Calculated properties

Crystal	Space group	System	experiment	Method	Result
Ru4Cu	P-3m1	-	-	DFT (r2SCAN)	calculated density 11.73 g/cc; energy above the convex hull of competing phases 63 meV atom⁻¹; cohesive energy per atom 5.75 eV/atom; total density of states (TDOS) at EF 0.67 per eV per atom
Pt27Cu5	I4/mmm	(001) surface	-	DFT (r2SCAN)	surface energy γ 2.09 J/m²
AlC8	P6/mmm	-	-	DFT (r2SCAN)	volume per atom 13.3 A^3/atom
ZnB2O4	Pc	-	-	hybrid DFT (HSE06)	calculated min. direct gap 7.14 eV
TlPbY15Ni15O56	R-3m	-	-	r2SCAN+U	volume per atom 10.9 A^3/atom
Th2GeSe	I41/amd	-	-	r2SCAN+rVV10	bulk modulus B 100 GPa
Ta4PtZn2	I4/mmm	(112) surface	-	DFT (r2SCAN)	E_vac − EF 4.12 eV
SiS2	I-42d	-	SiS2 (Ibam): volume = 24.65 Å³/atom (diffraction)	hybrid DFT (HSE06)	volume per atom 44.7 A^3/atom
Be2TiN2	P63/mmc	neutral N monovacancy	-	DFT (r2SCAN)	change in total cell magnetization due to one vacancy 1 Bohr magnetons
Sc6Ta3C8Br	P-3m1	-	-	DFT (r2SCAN)	volume per atom 12.9 A^3/atom
Cs2Ni9In7Sb4	R-3m	no spin	-	r2SCAN+rVV10	volume per atom 24.8 A^3/atom
CoZr16Br31	R3m	-	-	r2SCAN+rVV10	ΔHf -1.42 eV/atom